- La4NiPt3Si4 (C2): r2SCAN+rVV10+SOC volume per atom 21.5 Å³ per atom
- Mg2Pt (I4/mcm): PBEsol heat of formation -0.67 eV atom⁻¹ [experiment: formation enthalpy = -0.6758 eV/atom (powder, 298 K, solution calorimetry in tin)]
- Hf2GaC (P6_3/mmc): r2SCAN heat of formation -0.87 eV atom⁻¹
- LiTaNb2O8 (Cm): SevenNet-0 (machine-learned potential) volume per atom 13.9 Å³ per atom
- Mo2MnVPt4 (Cmmm): AM05 electronic density of states near the Fermi level (within about 0.2 eV) 0.855 states/eV per atom, spin polarization around the Fermi energy 7.14 %, largest local magnetic moment (spin contribution) 2.977 μB
- PbSi3Ge4 (Pm): HSE06 volume per atom 23.6 Å³ per atom
- AgZnAsO4 (I-4): PBEsol volume per atom 14.6 Å³ per atom
- LiAgPbF6 (P312): HSE06 (remark: without LO-TO splitting) highest optical phonon frequency at Γ 500 1/cm